Simulation summary

According to PET-OMat-S+D3(BJ) (machine-learned potential), Pd3Nb2S8 (space group Pbam, no. 55) (remark: without LO-TO splitting) has a highest optical phonon frequency at Γ of 416 cm⁻¹.

According to MACE-MPA-0 (machine-learned potential), Ni2AuPb (space group Fm-3m, no. 225) (remark: without LO-TO splitting) has a highest optical phonon frequency at Γ of 136 cm⁻¹.

At the GFN1-xTB (tight binding) level, SnSi2Ge3 (space group Imm2, no. 44) (ε_biax = +2.4% in the (001) plane) (remark: without LO-TO splitting) shows a highest optical phonon frequency at Γ of 337 cm⁻¹.

According to DFT-PBE, In3AsSb2 (space group I-4m2) (remark: without LO-TO splitting) has a highest optical phonon frequency at Γ of 186 cm⁻¹.

At the WC level, PtTe (space group P42/mmc, no. 131) (remark: without LO-TO splitting) shows a highest optical phonon frequency at Γ of 225 cm⁻¹. In the lab, PtTe (R-3m) shows a highest zone-centre phonon of 185.1 cm⁻¹ (film, Raman).

According to DFT-PBEsol, nickeline (nickel arsenide) (space group P63/mmc, no. 194) (ε_biax = -1% in the (0001) plane) (remark: without LO-TO splitting) has a highest optical phonon frequency at Γ of 284 cm⁻¹.

At the DFT-r2SCAN level, a freestanding sheet of ordered GeS0.5Se0.5 (+1% in-plane biaxial strain) (remark: doubtful: it relaxed to a cell whose proportions differ from the given one's by over 8%; without LO-TO splitting) shows a highest optical phonon frequency at Γ of 344 cm⁻¹.

According to DFT-PBE, MoSn3S8 (space group R-3m, no. 166) (remark: not the ground state; without LO-TO splitting) has a highest optical phonon frequency at Γ of 311 cm⁻¹.

At the SevenNet-l3i5 (machine-learned potential) level, PbSi11 (space group P3m1, no. 156) (remark: without LO-TO splitting) shows a highest optical phonon frequency at Γ of 461 cm⁻¹.

At the PBE+D3 level, trigonal tellurium (ε_biax = +2.4% in the (0001) plane) (remark: without LO-TO splitting) shows a highest optical phonon frequency at Γ of 131 cm⁻¹. Measurements on unstrained Te (hexagonal (trigonal) tellurium, P3121) find a highest zone-centre phonon of 141.1 cm⁻¹ (Raman).

According to GFN1-xTB (tight binding), TiMoSSe3 (space group P3m1) (remark: doubtful: it relaxed to a cell whose proportions differ from the given one's by over 8%; without LO-TO splitting) has a highest optical phonon frequency at Γ of 349 cm⁻¹.

According to MACE-MPA-0+D3(BJ) (machine-learned potential), BaPbHf2O6 (space group Pmm2, no. 25) (remark: without LO-TO splitting) has a highest optical phonon frequency at Γ of 730 cm⁻¹.

At the DFT-PBE level, ordered Hf0.5Zr0.5N (space group P-6m2, no. 187) (uniaxial strain ∥ [0001]: +1.2%) (remark: without LO-TO splitting) shows a highest optical phonon frequency at Γ of 610 cm⁻¹.

At the DFT-PBEsol level, Cd2PI (space group P3m1, no. 156) (remark: without LO-TO splitting) shows a highest optical phonon frequency at Γ of 301 cm⁻¹.

At the DFT-PBE level, Cr3Si-type V3As (ε_biax = +0.5% in the (110) plane) (remark: without LO-TO splitting) shows a highest optical phonon frequency at Γ of 286 cm⁻¹.

According to MACE-MPA-0 (machine-learned potential), Cs2PbSiO4 (space group P-3m1, no. 164) (remark: without LO-TO splitting) has a highest optical phonon frequency at Γ of 442 cm⁻¹.

According to DFT-PBE, MnCoAlSi (space group F-43m) (+1.5% uniaxial strain along [111], other dimensions held) (remark: without LO-TO splitting) has a highest optical phonon frequency at Γ of 361 cm⁻¹.

According to DFT (LDA), ordered In0.5Ga0.5Sb (space group P3m1, no. 156) (ε_biax = -2% in the (10-10) plane) (remark: without LO-TO splitting) has a highest optical phonon frequency at Γ of 218 cm⁻¹.

According to DFT-PBE, In2AsP (space group P-4m2) (remark: without LO-TO splitting) has a highest optical phonon frequency at Γ of 279 cm⁻¹.

According to DFT (LDA), Ag4In7Sn (space group P-43m) (remark: without LO-TO splitting) has a highest optical phonon frequency at Γ of 168 cm⁻¹.

According to DFT-PBEsol, ordered AlSb0.25P0.75 (space group P-43m, no. 215) (uniaxial strain ∥ [001]: +1%) (remark: without LO-TO splitting) has a highest optical phonon frequency at Γ of 404 cm⁻¹.

At the PBE+D4 level, In2AlPSb2 (space group P3m1) (remark: without LO-TO splitting) shows a highest optical phonon frequency at Γ of 414 cm⁻¹.

According to DFT (LDA), zinc-blende GaAs (space group F-43m) (remark: without LO-TO splitting) has a highest optical phonon frequency at Γ of 274 cm⁻¹. Experimentally, GaAs (F-43m) has a highest zone-centre phonon of 269.1 cm⁻¹ (polycrystal, 295 K, micro-Raman).

According to DFT-r2SCAN, HfSn3O8 (space group C222, no. 21) (cell parameters taken from HfTi3O8) (remark: without LO-TO splitting) has a highest optical phonon frequency at Γ of 953 cm⁻¹.